First-principles data

* AgI [P63mc]: r2SCAN+rVV10 density 6.13 g/cm3, decomposition energy (negative if stable) -96 meV/atom, E_coh 2.58 eV/atom [lab value: AgI (cubic): density 5.683 g/cm³ (303 K); AgI (phase not stated): cohesive energy 109 kcal/mol (four-coordinate structure)]
* GaHg2CuS4 [I-4]: r2SCANh computed smallest direct gap 0.83 eV, density 6.29 g/cm3, decomposition energy (negative if stable) 17 meV/atom
* NiLiO2 [C2/m]: r2SCAN+U (remark: the magnetic order is undecided) net magnetic moment μ 0.00 Bohr magnetons per atom
* Al2GaN3 [Cmc21], temperature: 600, bands: hse06, carriers: holes, doping: 19: phonons at Γ and the response to a field (r2SCAN) relative permittivity εr (static, AMSET input) 8.7, effective polar optical phonon energy ħω_po 102 meV
* GaZnAsS(11-20) [R3m]: r2SCAN+rVV10 surface energy per unit area 0.74 J/m^2
* wurtzite-derived Mg2SbN3 [Cmc21]: r2SCAN+rVV10 shear elastic modulus 64 GPa, modulus of elasticity in tension 164 GPa
* La5Bi2O12 [C2/m]: Meep, on r2SCAN contrast for dense lines and spaces on the mask 100 %, mask ΔBF between two pitches 13.4 nm
* Sn2Te3 [P-3m1]: DFT (r2SCAN) r2SCAN logarithmically averaged phonon energy ħω_log 6.9 meV, λL (clean limit, r2SCAN) 70 nm, coherence length ξ of the defect-free superconductor calculated with the r2SCAN functional 216 nm, r2SCAN superconducting gap anisotropy on the Fermi surface 46 %, electron–phonon coupling constant times mean square phonon energy in r2SCAN 54 meV²
* KYTe2O6 [Pnma]: DFT (r2SCAN) atomic volume 17.6 Å3/atom [lab value: volume 17.39 Å³/atom (298 K, diffraction)]
* Sn2RbSb2 [C2/m]: r2SCAN+rVV10, for the best-conducting or the mean polarisation (remark: above a zero of ε1 at 0.85 eV that is too damped to count) first plasmon energy Ep (best-conducting or mean polarisation) 11.56 eV
* BaSe3 [P-421m]: a calculation of effective masses (r2SCAN on HSE06's structure, without spin-orbit coupling) electron density-of-states effective mass 0.85 mₑ, hole density-of-states effective mass 3.36 mₑ, mean hole effective mass mh* 2.09 mₑ, smallest vertical gap to the next band up among states near the conduction band edge 0.04 eV, electron effective mass in the lightest direction 0.49 mₑ, effective electron mass mn* in the direction of largest mass 0.85 mₑ
* AlCoFe2 [Immm]: r2SCAN, for the best-conducting or the mean polarisation (remark: above a zero of ε1 at 2.19 eV that is too damped to count) first plasmon energy Ep (best-conducting or mean polarisation) 17.75 eV